crystal & symmetry & case & functional & remark & result & observed \\
\hline
Hf$_{2}$CSi & Pmmn & - & PET-OMat-S (machine-learned potential) & - & volume 15.8 Å³/atom & - \\
C15 TiCo$_{2}$ & - & - & optB88-vdW & - & density of states at the Fermi level 1.433 states/eV per atom & - \\
wurtzite BP & P63mc & - & PBEsol & - & lattice constant a 3.180 Å; lattice constant c 5.275 Å; density 3.004 g/cm³; mean distance to the nearest neighbour 1.952 Å & BP (cubic, F-43m): density = 2.97 g/cm³ \\
Ga3AlN4 & Pm & - & PBE0@PBE & - & theoretical smallest direct gap 4.129 eV & Ga3AlN4 (alloy, P63mc): band gap = 3.95 eV (film, 106 nm, 300 K, spectroscopic ellipsometry) \\
CdGePBi & R3m & - & rev-vdW-DF2 & - & volume 26.7 Å³/atom & - \\
Lu$_{2}$NAs & P3m1 & - & PBEsol & - & theoretical band gap 0.76 eV & - \\
Ti-Co compound TiCo & Pm$\bar{3}$m & -3% biaxial strain in the (001) plane & LDA & not the ground state & volume 12.1 Å³/atom & - \\
GeSi$_{5}$N$_{8}$ & Pm & - & GFN1-xTB (tight binding) & - & volume 11.6 Å³/atom & - \\